Simulation summary

HSE06 run on ZrS2 (No. 59) finished: calculated band-gap energy = 1.00 eV; vs measured: ZrS2 (P-3m1): band gap 1.7 eV
r2SCAN run on powellite (CaMoO4), at 4 GPa finished: calculated band-gap energy = 3.75 eV; vs measured: CaMoO4 (tetragonal scheelite, I41/a) at ambient pressure: band gap 3.79 eV (powder, UV-vis diffuse reflectance)
PBEsol run on Hf2TiW3C2 (No. 156), +0.75% biaxial strain in the (0001) plane finished: calculated band-gap energy = 0.00 eV
r²SCAN+rVV10 run on TaTiRu3Co3 (P-4m2) finished: calculated band-gap energy = 0.00 eV
LDA run on C14H16Cu2N8S4 (P-1), at 0.5 GPa (remark: doubtful: the gap is so narrow that the bands may be crossed or inverted) finished: calculated band-gap energy = 0.12 eV
HSEsol run on Mo3WO12 (No. 8), +2% biaxial strain in the (001) plane finished: calculated band-gap energy = 3.24 eV
HSE06+D3(BJ) run on C6H6S6 (P21/c) finished: calculated band-gap energy = 3.36 eV
PBEsol+SOC run on RuFeP2 (No. 11), +1% biaxial strain in the (001) plane finished: calculated band-gap energy = 0.00 eV
HSE06 run on InAlS2 (No. 122) finished: calculated band-gap energy = 2.09 eV
HSE06 run on Pd2Al (No. 140) finished: calculated band-gap energy = 0.00 eV
r2SCAN run on Co3Si (No. 225), on the lattice of Ru3Si finished: calculated band-gap energy = 0.00 eV; vs measured: unstrained Co3Si (phase not stated): band gap 0 eV (metallic, no gap)
PBEsol run on TaNO (No. 12), -1.6% biaxial strain in the (100) plane finished: calculated band-gap energy = 2.24 eV; vs measured: unstrained TaNO (C2/m): band gap 2.03 eV (powder, optical)
WC run on TiAl3-type Pd3In, +3.6% shear strain between [100] and [001] finished: calculated band-gap energy = 0.00 eV
rVV10 run on C18H8B2N4O4 (P-1), at 1 GPa finished: calculated band-gap energy = 0.37 eV
HSE06 run on Ba4BiI5 (No. 71) finished: calculated band-gap energy = 1.88 eV
LDA run on La5Cu4Al (P4/mmm) finished: calculated band-gap energy = 0.00 eV